Co3Mo2Ni (P-6m2) | PET-OMat-S (machine-learned potential) | Voigt–Reuss–Hill shear modulus 61.14 GPa | E_Hill 166.6 GPa | c11 263.4 GPa | c12 190.9 GPa | c13 141.9 GPa | c33 347.7 GPa
Sc2AsPSe8 (C2) | r2SCAN+D3(BJ) | Voigt–Reuss–Hill shear modulus 18.01 GPa | E_Hill 45.69 GPa | isotropic Poisson ratio (VRH) 0.269 | polycrystalline P-wave velocity 3.546 km s⁻¹ | S-wave velocity of the polycrystalline material 1.995 km s⁻¹
Sr3CaSe8 (P2) | PET-OMat-S (machine-learned potential) | Voigt–Reuss–Hill shear modulus 13.84 GPa | E_Hill 36.37 GPa | Γ-point frequency of the computational cell's topmost phonon branch 233.8 cm^-1 | ΔE_mix vs. C2/c SrSe2 and C2/c CaSe2 3.699 meV atom⁻¹ | isotropic Poisson ratio (VRH) 0.313 | polycrystalline P-wave velocity 3.394 km s⁻¹
ClNa3O4Te (P-43m) | GGA-PBEsol | Voigt–Reuss–Hill shear modulus 7.75 GPa | E_Hill 21.62 GPa | c11 50.99 GPa | c12 25.65 GPa | c44 5.52 GPa
MgSi2 (R-3m) | PET-OMAD-S (machine-learned potential) | Voigt–Reuss–Hill shear modulus 43.84 GPa | E_Hill 108.2 GPa | c11 144.3 GPa | c12 43.88 GPa | c13 32.47 GPa | c33 110.7 GPa
Ti5W4 (P-3m1) | PET-MAD-S 1.6 (machine-learned potential) | Voigt–Reuss–Hill shear modulus 17.80 GPa | E_Hill 51.53 GPa | c11 200.6 GPa | c12 149.8 GPa | c13 142.6 GPa | c33 210.0 GPa
Al2GaSb3 (C2221) | r²SCAN | Voigt–Reuss–Hill shear modulus 33.01 GPa | E_Hill 82.53 GPa | isotropic Poisson ratio (VRH) 0.250 | Vickers hardness (empirical model) 4.985 GPa | polycrystalline P-wave velocity 4.634 km s⁻¹
La2P2PdPt (P-6m2) | SevenNet-l3i5 (machine-learned potential) | Voigt–Reuss–Hill shear modulus 36.31 GPa | E_Hill 97.94 GPa | c11 178.6 GPa | c12 112.2 GPa | c13 71.04 GPa | c33 132.4 GPa
O5Sc2Sr3Te (P4/mmm) | GGA-PBEsol | Voigt–Reuss–Hill shear modulus 47.75 GPa | E_Hill 121.4 GPa | c11 174.2 GPa | c12 98.28 GPa | c13 46.34 GPa
CuNb3 (Cmmm) | PET-MAD-S 1.6 (machine-learned potential) | Voigt–Reuss–Hill shear modulus 43.85 GPa | E_Hill 119.6 GPa | isotropic Poisson ratio (VRH) 0.363 | polycrystalline P-wave velocity 4.882 km s⁻¹ | S-wave velocity of the polycrystalline material 2.261 km s⁻¹ | Debye temperature (elastic) 297.4 K
Cd4HgSTe4 (R3m) | GGA-PBEsol | Voigt–Reuss–Hill shear modulus 14.12 GPa | E_Hill 38.24 GPa | c11 65.96 GPa | c12 33.81 GPa | c13 30.28 GPa | c33 71.92 GPa
aluminum nitride | GGA-PBEsol | Voigt–Reuss–Hill shear modulus 119.7 GPa | E_Hill 299.9 GPa | c11 381.2 GPa | c12 137.8 GPa | c13 107.5 GPa | c33 355.5 GPa [expt.: shear modulus = 127 GPa (typical polycrystalline ceramic, density 3.23 g/cm3), Young's modulus = 310 GPa (ceramic, 99.8% purity), C11 = 410.5 GPa (single crystal, 300 K), C12 = 149 GPa (wurtzite, 298 K), C13 = 99 GPa, C33 = 395 GPa (wurtzite)]
HgMg4S2Te3 (R3m) | MACE-MPA-0 (machine-learned potential) | Voigt–Reuss–Hill shear modulus 14.61 GPa | E_Hill 39.21 GPa | c11 65.59 GPa | c12 32.93 GPa | c13 26.88 GPa | c33 67.60 GPa
CdHg4Se4Te (Cm) | MACE-MPA-0 (machine-learned potential) | Voigt–Reuss–Hill shear modulus 13.46 GPa | E_Hill 36.13 GPa | isotropic Poisson ratio (VRH) 0.342 | polycrystalline P-wave velocity 2.826 km s⁻¹ | S-wave velocity of the polycrystalline material 1.384 km s⁻¹ | Debye temperature (elastic) 145.6 K
CdF4Sr (I41/a) | PET-MAD-S 1.6+D3(BJ) (machine-learned potential) (remark: doubtful) | Voigt–Reuss–Hill shear modulus 23.68 GPa | E_Hill 65.29 GPa | c11 148.6 GPa | c12 59.53 GPa | c13 64.35 GPa | c33 132.9 GPa
BiI2LuO2 (P4mm) | LDA | Voigt–Reuss–Hill shear modulus 24.57 GPa | E_Hill 61.02 GPa | c11 129.0 GPa | c12 40.30 GPa | c13 16.41 GPa